First-principles data

DFT-PBEsol run on A15 V3Si (Pm-3n) (remark: doubtful) finished: Hill-averaged Young's modulus = 116.0 GPa, single-crystal elastic constant C11 = 250.5 GPa, polycrystalline transverse sound velocity = 2.627 km/s, elastic Debye temperature θ_D = 381.1 K [experiment: Young's modulus 213 GPa (ultrasonic), C11 287.3 GPa (A15, single crystal, 298 K), transverse speed of sound 3.82 km/s (by ultrasound), Debye temperature 500 K (A15, 293 K, calorimetric)]
DFT-PBEsol run on chalcopyrite GaP0.5As0.5 (remark: doubtful: the result may have an error that comes from the set-up or the analysis) finished: Hill-averaged Young's modulus = 117.0 GPa, single-crystal elastic constant C11 = 109.4 GPa, single-crystal elastic constant C12 = 42.19 GPa, single-crystal elastic constant C13 = 48.63 GPa